compound  space group  system  functional  remark  result  experiment
Na3AsS3  #161  -  PBEsol  -  formation enthalpy -0.8 eV atom⁻¹  -
intermetallic LiZr2NiIn  #65  -  PET-OMat-S (machine-learned potential)  -  formation enthalpy -0.2 eV atom⁻¹  -
ordered In0.5Al0.5Sb  #115  biaxial ε_∥ = -0.75%, (001) plane  TPSS  -  volume 32 Å3/atom  -
intermetallic Au2CuSn3  #194  biaxial ε_∥ = -0.75%, (0001) plane  r²SCAN  -  lattice strain perpendicular to the (0001) planes 0.538 %  -
intermetallic Ru3CoNi4  #10  -  SevenNet-l3i5 (machine-learned potential)  -  formation enthalpy 0.1 eV atom⁻¹  -
In4As3P  P-43m  -  PBEsol  -  volume 28 Å3/atom  -
lead zirconium titanium oxide Pb2ZrTiO6  #99  P4mm chemical order, 33% hetero-pairs  r2SCAN+rVV10  doubtful: it relaxed to a cell whose proportions differ from the given one's by over 8%  calculated VBM–CBM gap 2.1 eV  -
palladium fluoride PdF2  #136  at the lattice parameters of NiF2  PBEsol  -  min. optical phonon freq. at Γ (imag. as negative) -184.5 cm-1  -
titanium tantalum niobium carbide Ti3Ta2Nb3C4  #156  biaxial ε_∥ = +3.6%, (0001) plane  r²SCAN  -  lattice strain perpendicular to the (0001) planes -1.567 %  -
Zn6Bi3BrCl2  #157  -  PBE+D3(BJ)  -  formation enthalpy -0.1 eV atom⁻¹  -
In3GaTe2Se2  #5  -2.4% uniaxial deformation along [001]  PBEsol  -  calculated VBM–CBM gap 0.0 eV  -
MnFePtPd  Cmmm  -  SevenNet-0 (machine-learned potential)  doubtful: it relaxed to a cell whose proportions differ from the given one's by over 8%  volume 13 Å3/atom  -
beta-Si3N4  -  -0.75% uniaxial deformation along [0001]  PBEsol  -  harmonic mean of the directional hole effective masses 1.030 mₑ; strain energy 0.950 meV/atom; uniaxial stress (tension positive) -3.751 GPa  -
cubic SrTiO3  -  at a pressure of 1.5 GPa  PBEsol  -  ε_∞ (isotropic average) 6.344; mean long-wavelength refractive index 2.519; birefringence Δn (n_e − n_o) 0.000  SrTiO3 (cubic perovskite, Pm-3m) at ambient pressure: electronic permittivity = 5.1 (single crystal, ellipsometry), refractive index = 2.38 (at 633 nm, 298 K); SrTiO3 (phase not stated) at ambient pressure: size of the birefringence = 0.001 (single crystal, 99% 18O-substituted, ferroelectric, approximate low-temperature maximum, zero field, rotating analyzer)
gallium aluminum nitride GaAl2N3  #8  Cm chemical order, 50% hetero-pairs  PET-OMat-S (machine-learned potential)  -  formation enthalpy -1.1 eV atom⁻¹  -
Li3SrAlTe4  P-43m  -1% biaxial strain in the (001) plane  HSEsol  -  calculated E_g^dir 2.156 eV  -
Cs2LiVS4  Fddd  +2.4% uniaxial strain along [010]  MACE-MPA-0 (machine-learned potential)  -  strain energy 1.059 meV/atom; uniaxial stress (tension positive) 0.428 GPa  -
intermetallic Be4PdZn  #216  -  PBE  -  calculated VBM–CBM gap 0.0 eV  -
InAl2Sb3  P3m1  +1% uniaxial strain along [0001], other dimensions held  LDA  -  calculated VBM–CBM gap 0.4 eV  -
intermetallic TaCrCu6  #11  -  PBE  -  lattice parameter a 4.468 Å; b lattice parameter 5.477 Å; lattice parameter c 8.609 Å; lattice angle β of the conventional cell 90.00 degrees  -
YHF  #216  at a pressure of 4 GPa  PBE  without LO-TO splitting  highest Γ-point phonon frequency 978 cm-1  -
Th2Zn17-type Th2Co17  -  +3% uniaxial deformation along [11-20]  r²SCAN  -  density of states N(E) averaged over approximately E_F ± 0.4 eV 0.982 states/eV per atom; spin polarization near E_F -66.72 %; highest spin moment of any atom 1.876 μ_B  -
AlB3N3P  #156  -  r2SCAN+rVV10  doubtful: it includes the strain energy of another functional's geometry  formation enthalpy -0.3 eV atom⁻¹  -
manganese bismuth telluride MnBi2Te4  -  2D form, +6% in-plane biaxial strain  PBE  -  highest spin moment of any atom 4.123 μ_B  -